DFT results

an optimally tuned hybrid (PBE-based) predicts that monoclinic F2 Na5 O4 V1 in P2$_1$ has a calculated difference between the minimum direct gap and the fundamental gap with the optimally tuned hybrid functional of 0.03 eV, an optimally tuned short-range exact-exchange fraction of 25.9 % and a second central moment of the Wannier function used in the tuning procedure of 1.00 Å².
r²SCAN gives triclinic Al2 H3 O12 P3 in P1 a high-frequency dielectric constant ε$_∞$ (r2SCAN) of 2.11.
r2SCAN+rVV10 gives trigonal C3 Ge1 I4 Li2 in P$\bar{3}$m1 a magnetic moment of 0.00 μB per atom.
QSGW gives cubic barium zirconium sulfide in Pm$\bar{3}$m an E$_g$^dir (QSGW) of 2.16 eV. Measurements on BaZrS3 (Pnma) find a band gap of 1.92 eV (single crystal, 295 K, band-to-band photoluminescence).
r²SCAN gives cubic Na1 O6 Os1 Ra2 in Fm$\bar{3}$m a density of 8.50 g/cm^3, a signed distance to the hull of all other phases (positive above) of -124 meV per atom, an E$_{coh}$ of 5.08 eV per atom and a N(E$_F$) of 0.32 per eV per atom.
r2SCAN+rVV10 gives monoclinic Mo1 O4 Ta1 in P2/c a calculated energy band gap of 1.29 eV.
r²SCAN gives Li3B2O4F in Ibam a calculated energy band gap of 6.03 eV.
HSE gives monoclinic F1 N3 Na2 in C2/c a calculated energy band gap of 5.59 eV.